First-principles data

* ordered YW0.5Mo0.5 (space group P4mm, No. 99): r²SCAN mean atomic volume 23.1 Å3/atom
* Nb5TaZr2S12 (space group P1, No. 1): HSE06 mean atomic volume 21.2 Å3/atom
* Ru3V3NbTa2Ti3 (space group Cmm2, No. 35): r2SCAN+rVV10 mean atomic volume 15.0 Å3/atom
* silver aluminum disulfide (space group P-4m2, No. 115): r²SCAN mean atomic volume 21.2 Å3/atom [experiment: AgAlS2 (P3m1): volume 18.14 Å³/atom (diffraction)]
* PbPtWO6 (space group P312): r²SCAN mean atomic volume 14.2 Å3/atom
* GaNi2Mn (space group P4/mmm, No. 123): HSE06 (remark: doubtful: it relaxed to a cell whose proportions differ from the given one's by over 8%) mean atomic volume 12.5 Å3/atom
* TaHfGe4 (space group C2/m, No. 12): SG4 mean atomic volume 16.6 Å3/atom
* thallium gallium diselenide (space group Pmn21, No. 31): PBEsol mean atomic volume 24.5 Å3/atom [experiment: TlGaSe2 (I4/mcm): volume 26.01 Å³/atom (diffraction)]
* GaAl2Ag3Au3Y3 (space group Imm2, No. 44), uniaxially strained by +3.6% along [001]: r²SCAN mean atomic volume 19.7 Å3/atom
* SnNb2Ti (space group P42/mmc, No. 131): MACE-MPA-0 (machine-learned potential) mean atomic volume 18.7 Å3/atom
* lanthanum disilicide (space group P63mc, No. 186): r²SCAN mean atomic volume 23.2 Å3/atom
* GaRh2Hf (space group I4/mmm, No. 139): PET-MAD-S 1.6 (machine-learned potential) mean atomic volume 15.5 Å3/atom
* Cu2MgGeO4 (space group I-4, No. 82): MACE-MPA-0 (machine-learned potential) mean atomic volume 12.3 Å3/atom
* GaAu2Mn (space group Fm-3m, No. 225): HISS mean atomic volume 16.8 Å3/atom
* CuNiSr2P2 (space group P-6m2, No. 187): GAM mean atomic volume 20.7 Å3/atom
* HgBe3Te4 (space group P-43m, No. 215), under biaxial strain of -1.5% in the (110) plane: PET-OMAD-S (machine-learned potential) mean atomic volume 24.5 Å3/atom
* CoTa2 (space group I4/mcm, No. 140), under biaxial strain of +1% in the (110) plane: HSE06 mean atomic volume 15.3 Å3/atom [experiment: unstrained CoTa2 (I4/mcm): volume 15.49 Å³/atom (diffraction)]
* MgK2BrClI2 (space group Immm, No. 71): r²SCAN mean atomic volume 33.9 Å3/atom
* MgPt4Ba (space group F-43m, No. 216): PET-OMat-S (machine-learned potential) mean atomic volume 19.8 Å3/atom
* CSi3 (space group R-3m, No. 166): GFN1-xTB (tight binding) mean atomic volume 16.3 Å3/atom
* Sn4AgIr (space group P4/mmm, No. 123): PBEsol mean atomic volume 23.0 Å3/atom
* CaCdAl4 (space group F-43m): revTPSS mean atomic volume 20.1 Å3/atom
* Cd2HgTeSe2 (space group Cm, No. 8): Stillinger-Weber (force field) mean atomic volume 29.8 Å3/atom
* 15R-ZnS (space group R3m), -1.5% uniaxial strain along [1-100]: PBEsol mean atomic volume 19.1 Å3/atom [experiment: unstrained ZnS (15-layer polytype, R3m): volume 19.85 Å³/atom (diffraction)]